Task: estimate the PET-OMat-S (machine-learned potential) result for U2Co2Sn (#127).
Answer: cell volume per atom 18.3 Å3/atom

Q: What does r²SCAN give for Ba3SrSn2Te6 (#1) (remark: doubtful: the cells may differ in a second way, such as a distortion that only some of them made, so their differences needn't come from the stated change)?
A: The cell volume per atom is 40.5 Å3/atom.

Q: What does PBEsol give for Ga2Al3As3Sb2 (I-4m2)?
A: The cell volume per atom is 25.3 Å3/atom.

Q: What does PBEsol give for Ta2NbO6 (#136)?
A: The cell volume per atom is 11.7 Å3/atom.

Q: What does PBEsol give for LaInSe2 (#166)?
A: The cell volume per atom is 30.3 Å3/atom.

Q: What does PET-OMAD-S (machine-learned potential) give for Ti4PbSn (Amm2)?
A: The cell volume per atom is 18.2 Å3/atom.

Task: estimate the r²SCAN result for CaPb2Te3 (P-3m1).
Answer: cell volume per atom 34.3 Å3/atom

Q: What does SevenNet-l3i5 (machine-learned potential) give for dicalcium stannate (#139)?
A: The cell volume per atom is 14.2 Å3/atom.
In experiments on Ca2SnO4 (Pbam), the volume is 13.02 Å³/atom (diffraction).

Task: estimate the r²SCAN result for Cd4SeSPo2 (#82).
Answer: cell volume per atom 32.2 Å3/atom

Q: What does r²SCAN give for LaYRhCu (F-43m)?
A: The cell volume per atom is 22.0 Å3/atom.

Task: estimate the r2SCAN+SOC result for Ta8Ru (#139).
Answer: cell volume per atom 17.4 Å3/atom

Task: estimate the PBEsol result for Sc2Zn2O5 (#164).
Answer: cell volume per atom 11.9 Å3/atom

Task: estimate the PET-OMat-S (machine-learned potential) result for NbRuN (P4/nmm).
Answer: cell volume per atom 12.3 Å3/atom

Task: estimate the r²SCAN result for Al2GeO5 (#63).
Answer: cell volume per atom 9.9 Å3/atom

Q: What does PBEsol+D3(BJ) give for Mg2SeIBr (#12)?
A: The cell volume per atom is 24.6 Å3/atom.

Q: What does PBEsol give for In6GaAs2PSb4 (#8)?
A: The cell volume per atom is 30.4 Å3/atom.

Task: estimate the HSE06 result for K4CdBi2 (#166).
Answer: cell volume per atom 47.8 Å3/atom

Task: estimate the rev-vdW-DF2 result for Sb7As (#42).
Answer: cell volume per atom 30.0 Å3/atom

Q: What does EAM (force field) give for Fe7Co (Fmmm)?
A: The cell volume per atom is 11.7 Å3/atom.

Task: estimate the MACE-MPA-0 (machine-learned potential) result for La4PdSeSO (#2).
Answer: cell volume per atom 24.6 Å3/atom

Q: What does r²SCAN give for BeCd2ZnTe4 (Cm)?
A: The cell volume per atom is 30.3 Å3/atom.

Task: estimate the PET-MAD-S 1.6 (machine-learned potential) result for HfTiNbPd (P4mm).
Answer: cell volume per atom 17.7 Å3/atom

Task: estimate the BEEF-vdW result for Li3Cu2O4 (#12).
Answer: cell volume per atom 10.5 Å3/atom
Experimentally, Li3Cu2O4 (C2/m) has a volume of 9.74 Å³/atom (diffraction).

Task: estimate the PET-MAD-S 1.6 (machine-learned potential) result for Nb2S (#129).
Answer: cell volume per atom 18.4 Å3/atom